{"compound": "Li5Lu5Mg2O12", "space_group": "No. 119", "system": "ion: Mn2+", "method": "a hybrid's calculation of manganese's light (HSE06 ΔSCF on r2SCAN+U's structure, scaled to measurement)", "energy of Mn²⁺'s emission [eV]": 1.82}